Calculated properties

| Formula | Space group | experiment | Functional | Volume [Å³ per atom] |
|---|---|---|---|---|
| ZrPtBe | Pnma | - | r²SCAN | 15 |
| Y$_2$TaReN$_6$ | Pmn2$_1$ | - | r²SCAN | 15 |
| PbLu$_2$Se$_4$ | Cmmm | - | r2SCAN+rVV10 | 26 |
| Ba$_2$GaTaO$_6$ | Fm-3m | - | PBE | 13 |
| BaBeSe$_2$ | I-42d | - | HSE06 | 25 |
| BP3N6 | P1 | - | r²SCAN | 10 |
| Hf$_5$Nb$_3$Te$_4$ | P4mm | - | r2SCAN+D4 | 24 |
| tetragonal MgMn$_2$O$_4$ | - | volume 10.88 Å³/atom (diffraction) | r2SCAN+U+rVV10 | 11 |
| H3P3O2Cl8 | P1 | - | r2SCAN+D4 | 24 |
| LiCo$_2$O$_4$ | Imma | - | r2SCAN+U | 9 |
| Mn$_4$CoNiPt$_2$ | P4/mmm | - | r²SCAN | 14 |
| Ca$_2$BC$_2$N$_2$(CN) | P1 | - | r2SCAN+rVV10 | 15 |
| rhombohedral KNbO$_3$ | R3m | KNbO3 (P4mm): volume 12.98 Å³/atom (diffraction) | HSE06 | 13 |
| Cr$_2$GeC MAX phase | - | - | PBE | 11 |
| Ni$_3$TeO$_6$ | R-3 | Ni3TeO6 (R3): volume 10.34 Å³/atom (diffraction) | r2SCANh | 11 |
| half-Heusler TiIrSb | - | - | r²SCAN | 19 |